LiI (space group Fm-3m) by HSE06+D3 => calculated Eg 5.3 eV; vs experiment: band gap = 5.9 eV
B1 CrN, at the r²SCAN equilibrium geometry by G₀W₀@HSE06 => calculated Eg 1.5 eV
Ba5In4Te4S7 (space group Imm2, no. 44) by MS2 => cell volume per atom 32 Å³/atom; vs experiment: volume = 31.43 Å³/atom (293 K, diffraction)
skutterudite CoAs3 (space group Im-3, no. 204) by PBEsol => unit-cell parameter a 8.152 angstrom; vs experiment: a = 8.2 Å (skutterudite)
α-CdSO4 by r2SCAN => ΔHf -1.5 eV/atom; vs experiment: formation enthalpy = -933.2 kJ/mol (powder, standard thermochemical table)
Hf5Sn3 (space group P63/mcm) by r2SCANh => ΔHf -0.5 eV/atom
Ba3ThSe7 (space group Imm2) by HSE06 => unit-cell parameter a 5.837 angstrom, unit-cell edge length b 12.537 angstrom, c-axis length 9.582 angstrom
terbium iron garnet (Tb3Fe5O12) by AM05 => unit-cell parameter a 12.282 angstrom; vs experiment: a = 12.45 Å (garnet)
Cs2HfF6 (space group P-3m1) by r2SCANh (remark: the highest polar mode's) => TO phonon wavenumber at the Brillouin zone centre 475 cm-1
rock-salt SrS (space group Fm-3m), on the r2SCAN+rVV10 structure by PBEsol (remark: on the structure from r²SCAN+rVV10) => electronic part of the relative permittivity (εel) 4.79; vs experiment: electronic permittivity = 4.4 (rock-salt)
rock-salt LaS (space group Fm-3m) by revPBE => unit-cell parameter a 5.916 angstrom; vs experiment: a = 5.854 Å
olivine LiMnPO4 by r2SCAN+U (remark: in its own antiferromagnetic order) => magnetization M 0.0 μ_B/atom